PBEsol+SOC gives CoTiY2Si2 [P-4m2, No. 115] a net magnetization of 0.16 μB per atom.
MACE-MPA-0 (machine-learned potential) predicts that Ir2NiCu2Al5 [Cm] has an E_f of -0.53 eV atom⁻¹.
HISS gives InAuSe2 [R-3m, No. 166] a DOS near EF (about ±0.2 eV) of 0.238 states/eV per atom and a Fermi velocity averaged over the Fermi surface of 5.319 10⁵ m/s.
r²SCAN gives In12NiCo [I4/mmm, No. 139] (-1.5% biaxial strain parallel to (110)) a DOS near EF (about ±0.4 eV) of 0.507 states/eV per atom and an average of the two in-plane principal stresses (tension taken as positive) of -1.458 GPa.
r²SCAN gives Pb5Au2 [R-3m, No. 166] (at a pressure of 0.5 GPa) a DOS near EF (about ±0.2 eV) of 0.512 states/eV per atom.
GGA-PBEsol predicts that HgMgSi2As4 [Aem2, No. 39] has an E_f of -0.11 eV atom⁻¹.
PET-OMat-S (machine-learned potential) predicts that Ti3Co2Si3 [Cmcm] (+1.2% uniaxial strain along [010]) has a ΔE vs. the undeformed cell of 1.008 meV atom⁻¹ and a longitudinal stress in uniaxial tension (+) or compression (−) of 1.976 GPa.
HSE predicts that TiZnH6 [R-3m, No. 166] has a calculated band gap Eg of 0.00 eV.
MACE-MPA-0 (machine-learned potential) gives LaRuAuGa2 [P4/nmm] (remark: doubtful: it relaxed to a cell whose proportions differ from the given one's by over 8%) an E_f of -0.55 eV atom⁻¹.
r²SCAN gives AlMgAsSe [R3m, No. 160] an E_f of -1.00 eV atom⁻¹.
HSE predicts that Hf6GeSi [Pm-3, No. 200] has a DOS near EF (about ±0.2 eV) of 0.908 states/eV per atom, a GH of 51.35 GPa, an E_Hill of 134.8 GPa, a second-order elastic constant C11 of 237.0 GPa, a second-order elastic constant C12 of 61.48 GPa and a second-order elastic constant C44 of 35.32 GPa.
OFR2 gives PtSn2VS8 [P2/m, No. 10] a net magnetization of 0.09 μB per atom.
r2SCAN+D3(BJ) gives GeAsSe [Pnna, No. 52] (+2.25% biaxial strain parallel to (001)) a cell volume per atom of 26.2 A^3/atom. Experimentally, unstrained GeAsSe (Pnna) has a volume of 24.94 Å³/atom (diffraction).
rSCAN gives Cd2Sn2SeS3 [I4/mmm] a DOS near EF (about ±0.2 eV) of 0.157 states/eV per atom.
N12 gives Cu2HgPbSeTe3 [Cm] a DOS near EF (about ±0.2 eV) of 0.251 states/eV per atom.
HSE gives ZrAg3KSe2S2 [Cmm2, No. 35] (+3% biaxial strain parallel to (001)) a lattice parameter a of 8.951 Å, a lattice parameter b of 9.676 Å, a c-axis length of 6.244 Å, a density of 4.152 g/cc, a mean NN distance of 2.598 Å and a shortest Se nearest-neighbour distance of 2.543 Å.
N12 predicts that Ag3AuZn [P1, No. 1] has a DOS near EF (about ±0.4 eV) of 0.262 states/eV per atom.
GGA-PBEsol gives AuAg2Sb4 [C2/m, No. 12] a cell volume per atom of 24.2 A^3/atom.
optB88-vdW gives a sheet of MoReS4 (+1.5% biaxial strain in its plane) a DOS near EF (about ±0.2 eV) of 0.606 states/eV per atom, a ΔE vs. the undeformed cell of 4.025 meV atom⁻¹ and an avg. in-plane σ2D (tension > 0) of 1.176 N/m.
r2SCAN-L gives AgCo [R-3m, No. 166] a net magnetization of 0.87 μB per atom.
GGA-PBEsol gives MgBa5 [C2/m, No. 12] a compression modulus of 10 GPa.
PBEsol+SOC gives CrCsTe2 [R3m, No. 160] a net magnetization of 0.75 μB per atom.
GGA-PBEsol gives Zn4MgSe4Te [Imm2, No. 44] (-2.4% biaxial strain parallel to (001)) a conduction-band effective mass of 0.11 m₀.
r2SCAN50 predicts that Ga7InTe3Se5 [P3m1, No. 156] (+1.5% biaxial strain parallel to (0001)) has a calculated band gap Eg of 2.98 eV.
r²SCAN predicts that V3Si5Ge [C2, No. 5] has an average of the 10 shortest interatomic distances from the V site of 2.587 Å.
r²SCAN gives Al4Co3Pt [P4/mmm, No. 123] (uniaxially strained by -0.75% along [110]) a lattice parameter a of 2.791 Å, a c-axis length of 12.31 Å, a density of 8.303 g/cc, a mean NN distance of 2.470 Å, a shortest Pt nearest-neighbour distance of 2.676 Å and a first-shell Pt bond distance (max.) of 2.791 Å.
r2SCAN+D3(BJ) predicts that α-O (relaxed from C2/c) has a cell volume per atom of 17.4 A^3/atom.
GGA-PBEsol gives HgAg2GeO4 [C2, No. 5] a cell volume per atom of 14.4 A^3/atom.
HLE17 predicts that TaLaN2O [Fmmm, No. 69] (relaxed from C2/m) has a lowest photon energy hν with α ≥ 10 μm⁻¹ of 1.477 eV, a reflectance R at λ = 589 nm of 37.91 %, an index of refraction n for 589 nm light of 3.626, a k at 589 nm of 1.401, an index of refraction n for 193 nm light of 2.289 and a k at 193 nm of 0.929.
r2SCAN+D3(BJ) gives W3NbS7Se [P3m1, No. 156] (+1.5% biaxial strain parallel to (0001)) a DOS near EF (about ±0.4 eV) of 0.203 states/eV per atom.
rev-vdW-DF2 gives PbBrCl [Cmmm, No. 65] (remark: doubtful) a conduction-band effective mass of 0.33 m₀.
r²SCAN predicts that ζ-Ta4C3 [R-3m, No. 166] has a density of 14.68 g/cc, a mean NN distance of 2.196 Å, a lattice parameter a of 3.135 Å, a c-axis length of 30.30 Å and an average Ta-site bond length (first coordination sphere) of 2.212 Å. When it is measured, a = 3.116, c = 30 Å (laitakarite type).